cubic Li4H3Cl [Pm-3m]
functional: PET-OMAD-S (machine-learned potential)
mean atomic volume: 11.3 Å^3/atom

In2BP2As [I-4m2]
functional: PBE+D3
mean atomic volume: 21.4 Å^3/atom

cubic gallium antimonide, under 4 GPa pressure
functional: PBEsol
mean atomic volume: 26.7 Å^3/atom

hexagonal KZnSb [P-6m2]
functional: SCAN
mean atomic volume: 30.7 Å^3/atom
lab value: KZnSb (P63/mmc): volume = 31.24 Å³/atom (diffraction)

trigonal YScAlN3 [P3m1]
functional: LDA
mean atomic volume: 11.0 Å^3/atom

tetragonal Ti2HfC3 [I4/mmm]
functional: LDA
mean atomic volume: 10.5 Å^3/atom

zinc-blende ZnS, under 10 GPa pressure
functional: PBEsol
mean atomic volume: 17.3 Å^3/atom
lab value: ZnS (F-43m) at ambient pressure: volume = 19.09 Å³/atom (diffraction)

rock-salt CaTe [Fm-3m], at 6 GPa
functional: PET-MAD-S 1.6 (machine-learned potential)
mean atomic volume: 28.8 Å^3/atom
lab value: CaTe (Fm-3m) at ambient pressure: volume = 31.93 Å³/atom (diffraction)

half-Heusler LiAlGe
functional: SCAN
mean atomic volume: 17.8 Å^3/atom
lab value: volume = 17.81 Å³/atom (293 K, diffraction)

cubic Lu3InP [Pm-3m]
functional: PBEsol
mean atomic volume: 25.5 Å^3/atom

LiLuO2 [I41/amd]
functional: PET-OMAD-S (machine-learned potential)
remark: doubtful: it relaxed to a cell whose proportions differ from the given one's by over 8%
mean atomic volume: 11.0 Å^3/atom

L12 LuAl3 [Pm-3m]
functional: PBEsol
mean atomic volume: 17.8 Å^3/atom

cubic boron arsenide, under 2.5 GPa pressure
functional: PBEsol
mean atomic volume: 13.4 Å^3/atom
lab value: BAs (F-43m) at ambient pressure: volume = 13.63 Å³/atom (diffraction)

beta-brass (CuZn)
functional: PBEsol
mean atomic volume: 12.3 Å^3/atom
lab value: volume = 12.77 Å³/atom (diffraction)

tetragonal Hf2TiNbN4 [I-4m2]
functional: PBEsol
mean atomic volume: 10.7 Å^3/atom

cubic ordered Rb0.75K0.25F [Pm-3m]
functional: rSCAN
mean atomic volume: 21.3 Å^3/atom

orthorhombic HfAl3 (hafnium trialuminide) [Fmmm]
functional: PET-OMAD-S (machine-learned potential)
mean atomic volume: 16.9 Å^3/atom

zinc-blende gallium nitride [F-43m]
functional: PBEsol
mean atomic volume: 11.4 Å^3/atom
lab value: GaN (P63mc): volume = 11.52 Å³/atom (diffraction)

CsCl-type TiRu
functional: PET-MAD-S 1.6 (machine-learned potential)
mean atomic volume: 14.5 Å^3/atom
lab value: volume = 14.47 Å³/atom (diffraction)

Ga2AlN3 [P3m1], +3% biaxial strain in the (0001) plane
functional: PBEsol
mean atomic volume: 11.6 Å^3/atom

γ-CuTi-type ZrAg
functional: PET-OMAD-S (machine-learned potential)
mean atomic volume: 19.4 Å^3/atom
lab value: volume = 19.85 Å³/atom (diffraction)

rhombohedral Al2NP [R3m]
functional: LDA
mean atomic volume: 14.7 Å^3/atom

hexagonal-diamond germanium
functional: PBEsol
mean atomic volume: 22.8 Å^3/atom
lab value: Ge (Fd-3m): volume = 22.63 Å³/atom (298 K, diffraction)

rock-salt lead selenide [Fm-3m]
functional: PBEsol
mean atomic volume: 28.5 Å^3/atom
lab value: volume = 28.67 Å³/atom (298 K, diffraction)